Calculated properties

NdFeO3 (Pm-3m), at 20 GPa | PBE (remark: not the ground state; doubtful) | N(E) within ~0.2 eV of E_F 1.533 states/eV per atom | spin polarisation of the electronic states near the Fermi level 89.66 % | maximum spin magnetic moment on a single atom 3.091 μB [lab value: NdFeO3 (Pnma) at ambient pressure: ordered moment 4.57 μB (for Fe, 43 K)]
PbGe2WO8 (Cmm2) | MACE-MPA-0 (machine-learned potential) | mean atomic volume 11.7 Å³/atom
defect chalcopyrite Al2HgSe4 (I-4, no. 82), +1.5% biaxial strain parallel to (110) | PBEsol | strain energy 2.566 meV per atom | mean biaxial stress (tension positive) 1.094 GPa
TiHf2S3Se3 (Cm, no. 8), -1.5% biaxial strain parallel to (001) | PET-MAD-S 1.6+D3(BJ) (machine-learned potential) | mean atomic volume 22.1 Å³/atom
AlGa2In3N6 (P3m1, no. 156) | PET-OMat-S+D3(BJ) (machine-learned potential) | E_form -0.40 eV atom⁻¹
BaCr2Zn9 (P6/mmm) | PBE | maximum spin magnetic moment on a single atom 3.290 μB
1T-hafnium diselenide (P-3m1, no. 164), [11-20], [0001] shear strain component = +1.2% | rev-vdW-DF2 | hole eff. mass (directional harmonic avg.) 0.260 mₑ | strain energy 0.123 meV per atom | shear stress 0.135 GPa
ordered Si0.5Ge0.5 (Pmma, no. 51), -1.6% [001] uniaxial strain | GFN1-xTB (tight binding) (remark: without LO-TO splitting) | highest phonon wavenumber at q = 0 (without LO–TO splitting) 439 cm-1 [lab value: Si0.5Ge0.5 (diamond-type random alloy, Fd-3m): highest zone-centre phonon 490 cm⁻¹ (film, 300 K, Raman scattering)]
delafossite silver chromite | PBE | N(E) within ~0.2 eV of E_F 0.593 states/eV per atom | average band velocity magnitude at E_F 1.683 10⁵ m/s | spin polarisation of the electronic states near the Fermi level 84.98 % | maximum spin magnetic moment on a single atom 1.925 μB
PtSn2S4Se2, isolated sheet, +0.8% in-plane biaxial strain | PBEsol | strain energy 1.416 meV per atom | average in-plane stress (tensile positive) 0.708 N/m
Cd7S4Se3 (R3m, no. 160) | PBEsol | theoretical band gap 0.55 eV
10H-silicon carbide (P3m1, no. 156), -1% [1-100] uniaxial strain | PBE0@PBE | theoretical smallest valence-to-conduction band gap at the same k-point 4.789 eV [lab value: unstrained SiC (3C, F-43m): smallest direct gap 6.0 eV (298 K)]
CoNiAu2Sn4 (P2/m) | PET-OMat-S (machine-learned potential) | E_form -0.19 eV atom⁻¹
Mo2SSe2Te (P3m1, no. 156), P3m1 ordering, 4% unlike pairs | LDA | theoretical band gap 0.15 eV
cinnabar (mercury sulfide) | PBE+D3 | theoretical smallest valence-to-conduction band gap at the same k-point 1.247 eV [lab value: band gap 2.1 eV (red form)]
Ga6SbPTe4 (C2/m, no. 12) | PET-MAD-S 1.6 (machine-learned potential) | E_form -0.15 eV atom⁻¹
CrNb7N8 (P-3m1, no. 164) | PBE (remark: doubtful: it includes the strain energy of another functional's geometry) | E_form -0.92 eV atom⁻¹
ordered CdSe0.5Te0.5 (R3m, no. 160), -1.2% biaxial strain parallel to (0001) | PBEsol (remark: doubtful: the gap is so narrow that the bands may be crossed or inverted) | theoretical band gap 0.10 eV
Al4TeSeS2, isolated sheet | BLYP | theoretical smallest valence-to-conduction band gap at the same k-point 1.877 eV
V3O5F (Pc) | PBE+U | E_form -2.61 eV atom⁻¹
WTiO5 (I4mm, no. 107) | PBE | E_form -2.39 eV atom⁻¹
ordered Hg0.5Zn0.5Te (P3m1, no. 156) | WC | mean atomic volume 31.0 Å³/atom
ZrHfO4 (P2/c) | PBE | E_form -3.44 eV atom⁻¹
Ge2BiSb3Te8 (R3m), +0.75% biaxial strain in the (0001) plane | rev-vdW-DF2 | relative change in the (0001) interplanar spacing -0.838 %
cubic zirconium monoxide | AM05 (remark: doubtful) | average band velocity magnitude at E_F 6.992 10⁵ m/s
SiC7 (P-43m), +2% biaxial strain in the (001) plane, other dimensions held | PBE | lowest zone-centre optic mode frequency (negative when imaginary) 518.7 cm-1 | average high-frequency dielectric constant 6.596
AgSb2 (P21/c, no. 14) | PBEsol | density 6.772 g/cm^3 | mean NN distance 2.722 Å | cell parameter a 6.850 Å | cell length b 5.913 Å | c-axis lattice parameter 9.203 Å | ∠(a, c) of the conventional cell 112.4 deg
wurtzite lithium bromide (P63mc, no. 186), -3% [1-100] uniaxial strain | GW (G0W0 from PBE) | theoretical smallest valence-to-conduction band gap at the same k-point 7.367 eV [lab value: unstrained LiBr (Fm-3m): band gap 7.9 eV]
Nb2Se3 (P21/m, no. 11) | SevenNet-0 (machine-learned potential) | mean atomic volume 20.9 Å³/atom [lab value: volume 20.02 Å³/atom (diffraction)]
antifluorite potassium selenide | r2SCAN | theoretical smallest valence-to-conduction band gap at the same k-point 2.670 eV
TiSeTe, isolated sheet | PW91 | theoretical smallest valence-to-conduction band gap at the same k-point 0.576 eV
In3GaMg2O8 (R-3m, no. 166) | r2SCAN | density 5.737 g/cm^3 | mean NN distance 2.042 Å | cell parameter a 6.257 Å | c-axis lattice parameter 15.13 Å | mean distance d_avg of the 4 nearest atoms from the Mg site 2.021 Å